PBEsol predicts that In_Fe (next to 3 Fe and 5 Si) in cubic Fe11Si5 [Pm-3m, no. 221] (4.55% In substitution) has a DOS within ~0.4 eV of EF of 0.749 states/eV per atom, an electron spin polarization in an energy window around EF of 23.94 %, a total spin moment per cell of 25.68 μ_B and a largest atomic spin magnetic moment of 2.626 μ_B. r²SCAN predicts that Ca_Zr in hexagonal zirconium monotelluride (ZrTe) [P-6m2, no. 187] (25% Ca substitution) has an a-axis lattice constant of 3.912 Å, a c lattice constant of 3.903 Å, an average nearest-neighbor distance at the 6-coordinate dopant site of 3.039 Å and a ΔV/V (per-atom volumes) of 6.680 %. HSE06 gives neutral V_As (site 6 of 6) in orthorhombic Ga5In2As6Sb [Imm2, no. 44] (pure-element reservoirs, 28-atom supercell) (remark: doubtful: it includes the strain energy of another functional's geometry) a defect formation enthalpy ΔHf of 3.15 eV. r²SCAN gives the (110) surface of VMo [Fd-3m] (4.3 Å film) a calculated band gap Eg of 0.00 eV. r²SCAN predicts that W_Bi in hexagonal Bi2Ge3O9 [P63/m, no. 176] (1 out of 4) (remark: doubtful: two programs disagree under PBEsol) has a largest atomic spin magnetic moment of 1.526 μ_B. PBEsol predicts that the tetragonal Pt3Co2 (110) surface [I4/mmm, no. 139] (7.6-Å-thick slab) has a mean nearest-neighbor separation of 2.526 Å, a geometric slab thickness excluding atomic radii of 5.681 Å and a minimum nearest-neighbour distance of 2.499 Å. r²SCAN gives neutral V_Al (next to 2 N) in triclinic Al2Ga6N5As3 [P1, no. 1] (cell size N_atoms = 32) a maximum host-atom displacement of 1.240 Å. r²SCAN predicts that neutral V_B in wurtzite boron phosphide (cell size N_atoms = 36) has a mean outward displacement of first-shell atoms from the defect site of 0.030 Å and a maximum host-atom displacement of 0.040 Å. HSE06 predicts that a (110)-oriented film of Al3Ru2Mg (~9 Å thick, indexed on the ordered crystal's axes, outermost Al replaced by In) has a calculated band gap Eg of 0.00 eV. EV93 gives the rhombohedral TlLuPo2 (11-20) surface [R-3m, no. 166] (13.2-Å-thick slab) an electron affinity of 2.77 eV. vdW-DF-cx gives Nb_Ta (site 5 of 5) in rhombohedral TiWTa5C7 [R3m, no. 160] (20% Nb substitution) a DOS within ~0.4 eV of EF of 0.340 states/eV per atom. r²SCAN gives Si substituting for P (3-fold site) in In3B2P2As3 [Cm] (1 in 6) an a-axis lattice constant of 20.76 Å, a length of lattice vector b of 3.743 Å, a c lattice constant of 5.457 Å, an average nearest-neighbor distance at the 3-coordinate dopant site of 2.151 Å and a ΔV/V (per-atom volumes) of -0.485 %. r²SCAN predicts that cubic ZrAg3NaS4 [P-43m, no. 215] has a cell volume per atom of 25.4 Å³ per atom. HSE12s gives the orthorhombic GaNi5Ir2 (110) surface [Fmmm, no. 69] (6.3-Å-thick slab) a DOS within ~0.2 eV of EF of 0.298 states/eV per atom, an electron spin polarization in an energy window around EF of 10.43 % and a largest atomic spin magnetic moment of 1.336 μ_B. r²SCAN predicts that tetragonal Cu4Ag [I4/mmm, no. 139] has a DOS within ~0.2 eV of EF of 0.286 states/eV per atom. PBEsol gives orthorhombic SrCuLuSe3 [Cmcm, no. 63] a mass density of 6.826 g/cm3, a mean nearest-neighbor separation of 2.594 Å, an a-axis lattice constant of 3.995 Å, a length of lattice vector b of 13.32 Å, a c lattice constant of 10.30 Å and a mean interatomic distance between strontium and its 6 nearest neighbouring atoms of 3.113 Å. In the lab, it shows a = 4.05, b = 13.457, c = 10.402 Å (on the paper's own axes).